At the r²SCAN+D4 level, O-site P (6-fold site) in orthorhombic Ca2Ga2O5 [Ima2, orthorhombic] (site fraction 1/20) shows an energy of substitution of 7.32 eV.
At the PET-OMat-S (machine-learned potential) level, tetragonal Ti5CuAl4 [P4/mmm, tetragonal] shows a shear modulus (VRH average) of 55.01 GPa, a Young's modulus E in the Hill approximation of 141.6 GPa, a C11 of 165.3 GPa, a C12 of 73.08 GPa, a C13 of 94.84 GPa and a C33 of 143.2 GPa.
At the GGA-PBEsol level, the (001) surface of NiAu6Cu5 [Immm] (17.9 Å film) shows a density of states within about 0.2 eV of the Fermi energy of 0.354 states/eV per atom.
At the GGA-PBEsol level, trigonal MnNi3Zn2(10-10) surface [P-3m1, trigonal] (thickness t = 7.0 Å) shows a work function Φ of 4.47 eV.
At the HISS level, Ti6NbMoC4 [R3m] shows a density of states within about 0.4 eV of the Fermi energy of 0.473 states/eV per atom.
At the GGA-PBEsol level, trigonal YZn2O6 [P-31m, trigonal] shows a mean atomic volume of 11.8 Å^3/atom.
According to HSE12, the (110) surface of CdZnTe2 [Pmc21] (3.8 Å film) has a calculated energy band gap of 3.02 eV.
At the GGA-PBEsol level, tetragonal HfFe4Ge6 [I-42m, tetragonal] shows an electron effective mass m* of 0.95 m_0.
At the r²SCAN level, tetragonal CrP(100) surface [I41md, tetragonal] (thickness t = 10.5 Å) shows a net spin moment of 0.66 μB per atom.
According to HSE06, the (001) surface of YNiAl3 [Pnma] (5.3 Å film) has a calculated energy band gap of 0.00 eV.
At the PBEsol+DMFT level, a freestanding sheet of monoclinic Hf2VTe6 [C2/m, monoclinic] (number of layers: 1) shows a maximum PM-phase persistent d-shell moment of 1.894 Bohr magnetons, a max. instantaneous d moment of 2.447 Bohr magnetons and a ratio of the quasiparticle effective mass to the band mass of 2.806.
According to GGA-PBEsol, a neutral Si-on-Ga antisite in Ga2Si2O7 [C2/m] (33-atom cell, from the pure elements) has a defect formation enthalpy ΔHf of 0.14 eV.
According to HSEsol, Rh-site Pt in cubic TaRhCu4 [F-43m, cubic] (site fraction 1/4) has a density of states within about 0.4 eV of the Fermi energy of 0.288 states/eV per atom.
According to GGA-PBEsol, monoclinic SrCuMnSe3 [P21/m, monoclinic] has a mean atomic volume of 21.2 Å^3/atom.
According to MVS, cubic TiNiCuAl(110) surface [F-43m, cubic] (thickness t = 10.4 Å) has a density of states within about 0.2 eV of the Fermi energy of 0.569 states/eV per atom.
According to GGA-PBEsol, tetragonal Ra2TeH2 [I4/mmm, tetragonal] has a C13 of 20.88 GPa, a C33 of 41.64 GPa, a C44 of 16.94 GPa, an isotropic Poisson ratio (VRH) of 0.274, a polycrystalline longitudinal sound velocity of 2.788 km s⁻¹ and a speed of sound (shear waves, polycrystal) of 1.555 km s⁻¹.
At the GGA-PBEsol level, trigonal Ta5Mo [P-3m1, trigonal] (remark: without LO-TO splitting) shows a highest-frequency Γ mode without LO–TO splitting of 202 cm⁻¹.
According to r²SCAN, Co at a substitutional site in bcc Cr (site fraction 1/32) (remark: doubtful) has an a-axis lattice constant of 2.955 angstrom, a mean dopant-site bond length (CN = 8) of 2.553 angstrom and a per-atom volume change ΔV/V0 of 14.00 %.
At the LDA level, a neutral Zn vacancy (site 2 of 3) in orthorhombic BaPtZn4 [Pmma, orthorhombic] (supercell size: 24 atoms, reference: pure elements) (remark: doubtful: it includes the strain energy of another functional's geometry) shows a defect formation enthalpy ΔHf of 1.10 eV.
According to TASK, monoclinic NaSbS2 [C2/c, monoclinic] has a calculated minimum direct band gap of 1.882 eV. Measurements on NaSbS2 (alloy, Fm-3m) find a smallest direct gap of 2.0 eV (film, optical absorption).
At the HSE06 level, rhombohedral Fe2Co2Ni(11-20) surface [R3m, rhombohedral] (thickness t = 4.9 Å) shows a net spin moment of 2.24 μB per atom.
According to vdW-DF3-opt1, tetragonal MoNi2Cu [P4/mmm, tetragonal] has a density of states within about 0.4 eV of the Fermi energy of 0.814 states/eV per atom.
At the HSE06 level, trigonal Ti10Ga6C [P-31m, trigonal] shows a C33 of 222.1 GPa, a C44 of 93.18 GPa and an isotropic Poisson ratio (VRH) of 0.235.
At the r²SCAN+D3(BJ) level, S-site I (next to 3 Mo) in orthorhombic NbMo3S4Se4 [Pmm2, orthorhombic] (site fraction 1/16) shows a density of states within about 0.4 eV of the Fermi energy of 0.253 states/eV per atom.
According to optPBE-vdW, ZrPt2Si2 [P4/nmm] (remark: doubtful: it includes the strain energy of another functional's geometry) has an E_form of -0.81 eV atom⁻¹.
According to HSE06, a neutral Al interstitial in In2Al4P5Sb [P3m1] (36-atom cell) has a calculated HOMO-LUMO energy gap ΔEHL of 0.000 eV.
At the HSE06 level, tetragonal Mg2Pd(101) surface [I4/mcm, tetragonal] (thickness t = 8.4 Å) shows a work function Φ of 3.76 eV.
According to GGA-PBEsol, a neutral Al vacancy (site 3 of 4) in trigonal Ga2Al4N5P [P3m1, trigonal] (36-atom supercell) has a density of states within about 0.4 eV of the Fermi energy of 0.170 states/eV per atom.
According to SevenNet-0 (machine-learned potential), orthorhombic Ge5Si7 [Pmm2, orthorhombic] has a shear modulus (VRH average) of 34.92 GPa, a Young's modulus E in the Hill approximation of 90.66 GPa, an isotropic Poisson ratio (VRH) of 0.298 and a theoretical Vickers hardness (Hv, empirical model) of 5.273 GPa.
According to HSE06, Cs-site Rb (site 2 of 2) in tetragonal CsFeF4 [P4/nmm, tetragonal] (site fraction 1/4) (remark: not the ground state; doubtful: it includes the strain energy of another functional's geometry) has an energy of substitution of 0.05 eV.
According to r²SCAN+SOC, Si substituting for As in In2AlN2As [P3m1] (1 in 4) has a density of states within about 0.4 eV of the Fermi energy of 0.110 states/eV per atom.
At the r²SCAN level, Sn-site Ge in tetragonal AuInSn [P42/mmc, tetragonal] (25% Ge doping) shows a density of states within about 0.4 eV of the Fermi energy of 0.342 states/eV per atom.